Calculated properties

When rhombohedral Li<sub>2</sub>GeTeO<sub>6</sub> [R3, No. 146] is calculated with GGA-PBE, the volume is 10 Å³/atom.

When KNaAg2F5 [Pmc21] is calculated with r²SCAN, the formation energy is -2.0 eV/atom.

When orthorhombic MnNiF<sub>8</sub> [Imm2, No. 44] is calculated with r2SCAN+U, the density is 3.99 g/cm³ and the energy above competing phases is 45 meV/atom.

When triclinic Na<sub>2</sub>B<sub>4</sub>O<sub>10</sub>C<sub>2</sub> [P1, No. 1] is calculated with r²SCAN, the volume is 12 Å³/atom.

We ran r2SCAN+rVV10 on Na2OsSbO6 [R32] and found that its calculated least direct gap is 1.02 eV.

When orthorhombic Tl<sub>2</sub>Pd<sub>4</sub>Na<sub>3</sub> [Immm, No. 71] is calculated with r²SCAN, the net magnetic moment is 0.0 μB/atom.

When monoclinic N<sub>2</sub>H<sub>9</sub>V<sub>2</sub>Cl<sub>5</sub> [Pm, No. 6] is calculated with r2SCAN+rVV10, the density is 2.26 g/cm³, the energy above competing phases is 30 meV/atom and the cohesive energy is 3.52 eV/atom.

We ran GGA-PBE on tetragonal SnHgCu<sub>2</sub>S<sub>4</sub> [I-42m, No. 121] and found that its density is 5.43 g/cm³, its energy above competing phases is 3 meV/atom, its cohesive energy is 3.13 eV/atom and its states at Fermi level is 0.012 per eV per atom. Experimentally, SnHgCu2S4 (I-42m) has a density of 5.66 g/cm³ (tetragonal, calculated from X-ray cell).

We ran r2SCAN+rVV10 on rhombohedral AuRb<sub>4</sub>CsAs<sub>2</sub> [R-3m, No. 166] and found that its density is 4.82 g/cm³, its energy above competing phases is -7 meV/atom and its cohesive energy is 2.29 eV/atom.

We ran r²SCAN on orthorhombic PbCsBr<sub>3</sub> [Cmcm, No. 63] and found that its volume is 39 Å³/atom. As measured, PbCsBr3 (Pnma) has a volume of 39.66 Å³/atom (293 K, diffraction).

We ran r²SCAN on orthorhombic PtGeS [Pmn2<sub>1</sub>, No. 31] and found that its volume is 18 Å³/atom.

We ran r2SCAN+rVV10 on tetragonal MgNa<sub>2</sub>GeTe<sub>4</sub> [I-42m, No. 121] and found that its net magnetic moment is 0.0 μB/atom.

When tetragonal CoAgRbF<sub>6</sub> [P4/nmm, No. 129] is calculated with r2SCAN+U, the density is 4.18 g/cm³ and the energy above competing phases is 39 meV/atom.

When LiMo3AsS5 [Cmc21] is calculated with r²SCAN, the volume is 18 Å³/atom.

We ran r²SCAN on orthorhombic AlIr<sub>4</sub>RhSc<sub>2</sub>B<sub>2</sub> [Cmmm, No. 65] and found that its volume is 13 Å³/atom.

When KCoVO4·H2O [Pmn21] is calculated with r2SCAN+U, the calculated band gap is 3.0 eV.

When tetragonal GaBaKTe<sub>5</sub> [I4, No. 79] is calculated with r2SCAN+rVV10, the net magnetic moment is 0.0 μB/atom.

When monoclinic ZnP<sub>2</sub>O<sub>6</sub> [Cc, No. 9] is calculated with r2SCAN+rVV10, the net magnetic moment is 0.0 μB/atom.

We ran GGA-PBE on MgCr2O4 [Fd-3m] and found that its volume is 11 Å³/atom. As measured, it has a volume of 10.33 Å³/atom (diffraction).

We ran GGA-PBE on trigonal S [P3<sub>1</sub>21, No. 152] and found that its density is 1.53 g/cm³ and its cohesive energy is 3.02 eV/atom. Experiment gives S (Fddd) a cohesive energy of 2.8896 eV per atom (298 K). Experiment gives S (phase not stated) a density of 2 g/cm³ (293 K, roll sulfur).

When tetragonal InCuAc<sub>2</sub> [P4/mmm, No. 123] is calculated with r²SCAN, the density is 8.50 g/cm³, the energy above competing phases is 90 meV/atom, the cohesive energy is 3.63 eV/atom and the states at Fermi level is 1.14 per eV per atom.

We ran HSE on rhombohedral CaSrS<sub>2</sub> [R-3m, No. 166] and found that its calculated least direct gap is 4.09 eV.

When orthorhombic CoNaS<sub>2</sub> [Pna2<sub>1</sub>, No. 33] is calculated with r2SCAN+rVV10, the largest atomic moment is 1.85 μB, the magnetisation is 0.00 T, the size of the spin polarisation at Fermi level is 0.0 % and the lead of parallel spins over the best other order is -92.4 meV per magnetic atom.

We ran HSE on cubic BaF<sub>2</sub> [Fm-3m, No. 225] and found that its calculated least direct gap is 8.88 eV. Experiment gives it a smallest direct gap of 11.0 eV (far-UV reflectance).

When orthorhombic Ni<sub>5</sub>F<sub>12</sub> [Cmmm, No. 65] is calculated with r2SCAN+U, the calculated least direct gap is 0.75 eV.

When cinnabar (HgS) [P3221] is calculated with r2SCAN+D4, the net magnetic moment is 0.0 μB/atom.

We ran r²SCAN on La4Ga9Ge [Amm2] and found that its volume is 23 Å³/atom.

When monoclinic MoNaRbO<sub>4</sub> [P2<sub>1</sub>, No. 4] is calculated with r²SCAN, the net magnetic moment is 0.0 μB/atom.

When tetragonal AlInI<sub>4</sub> [I4<sub>1</sub>/a, No. 88] is calculated with HSE, the calculated band gap is 3.0 eV.

We ran diffusion Monte Carlo on cohesion (with LDA's fixed nodes, against r2SCAN) on monoclinic MgNaI<sub>3</sub> [C2/m, No. 12] and found that its correction by diffusion Monte Carlo to the cohesive energy is 0.04 eV per atom.

We ran GGA-PBE on monoclinic CuHf [P2<sub>1</sub>/m, No. 11] and found that its bulk modulus is 128 GPa.

When CsCl-type BeTi is calculated with r²SCAN, the net magnetic moment is 0.0 μB/atom.